Computed values

RbTlRe$_{2}$O$_{8}$ in I$\bar{4}$ | r2SCAN+rVV10 | calculated band gap 3.6 eV
AgAsCl in P$\bar{3}$m1 | r2SCAN+rVV10 | calculated band gap 0.1 eV
NbMo2N2 in P63/mmc, no spin | r2SCAN | calculated band gap 0.0 eV
MgAu2O6 in P-31m | HSE06 | calculated band gap 2.4 eV
K$_{2}$FeF$_{4}$ in I4/mmm | HSE06 | calculated band gap 3.5 eV
MoS$_{2}$ in P6$_{3}$/mmc | HSE06+D3 | calculated band gap 1.2 eV
Cs$_{2}$RbInBr$_{6}$ in Fm$\bar{3}$m | DD-RSH-CAM with spin-orbit coupling | calculated band gap 5.8 eV
hexagonal Li2O2 in P63/mmc | HSE06 | calculated band gap 4.5 eV [measured: optical gap 3.0 eV (powder, 295 K, UV/Vis diffuse reflectance)]